DFT results

## zinc-blende indium phosphide, +1.2% biaxial strain in the (110) plane
GW (G0W0@PBE) results
theoretical band gap: 0.76 eV
lab value: unstrained InP (sphalerite, F-43m): band gap 1.35 eV (at Γ)

## gamma-silver iodide, -1.5% biaxial strain in the (001) plane
HSE results
theoretical band gap: 2.49 eV
lab value: unstrained AgI (zincblende, F-43m): band gap 2.8 eV

## In3AlP4 (Cm), -2.4% uniaxial strain along [001]
WC results
theoretical band gap: 0.96 eV
lab value: In3AlP4 (alloy, P63mc): band gap 2.05 eV (nanostructure, 300 K, cathodoluminescence)

## ordered Hf0.5Zr0.5Se2, 2D slab, +1% biaxial strain in its plane
HSE06@PBE results
theoretical band gap: 1.46 eV

## SrBiO2Cl (Cmcm, no. 63)
HSE results
theoretical band gap: 4.54 eV
lab value: band gap 3.5 eV (powder)

## NbSSe, 2D slab, +1% biaxial strain in its plane
LDA (VWN)+SOC results
theoretical band gap: 0.00 eV

## tetragonal CsAuI3
PBEsol+D3 results
theoretical band gap: 0.73 eV
lab value: band gap 1.31 eV

## sodium niobium sulfide NaNbS2 (P6_3/mmc, no. 194)
GW (G0W0@PBEsol) results
theoretical band gap: 0.96 eV

## WSiC2 (I-42d, no. 122)
GGA-PBE results
theoretical band gap: 0.00 eV

## CuAsCl4 (C2/m, no. 12)
PBEsol0 results
theoretical band gap: 2.42 eV

## Ta3Co8Al intermetallic (R3m, no. 160)
GGA-PBE results
theoretical band gap: 0.00 eV

## fluorite-type CoSi2 (Fm-3m), +2.4% uniaxial strain along [111], other dimensions held
GGA-PBE results
theoretical band gap: 0.00 eV

## Sr2TiRuO6 (P4/mmm), at 6 GPa
HSE results
theoretical band gap: 0.00 eV

## GeTe (Pnma)
MS2 results
theoretical band gap: 0.53 eV
lab value: GeTe (distorted rock salt, R3m): band gap 0.6 eV

## GeSb2SeTe3 (Imm2), at 3 GPa
HSE03 results
theoretical band gap: 0.00 eV

## barium strontium tantalum oxide Ba3SrTa2O9 (P-3m1, no. 164), -1.5% biaxial strain in the (0001) plane
DFT-LDA results
theoretical band gap: 3.37 eV

## indium gallium oxide InGaO3 (R-3, no. 148), at 4 GPa
GW (G0W0@PBE) results
theoretical band gap: 3.29 eV
lab value: InGaO3 (β-Ga2O3 type, C2/m) at ambient pressure: band gap 3.3 eV (approximate)

## W3ReSe6Te2 (Pmm2)
DFT-LDA results
theoretical band gap: 0.00 eV

## ordered TlCl0.5I0.5, 2D slab, +1.5% biaxial strain in its plane
GGA-PBE results
theoretical band gap: 2.38 eV

## ordered Cd0.5Hg0.5S (P3m1, no. 156), +2% uniaxial strain along [0001]
HSE06@PBE results
theoretical band gap: 1.09 eV

## NaBiF2Cl2 (P4mm, no. 99)
PBE0 results
theoretical band gap: 4.58 eV

## CdMnSeTe (R3m, no. 160), -1% uniaxial strain along [0001]
PBE+U results
remark: not the ground state
theoretical band gap: 0.68 eV

## Mo4S3Se3Te2 (Pm, no. 6)
HSE results
theoretical band gap: 1.00 eV

## Ga3As2Sb (P3m1), -2% biaxial strain in the (0001) plane
GGA-PBEsol results
theoretical band gap: 0.00 eV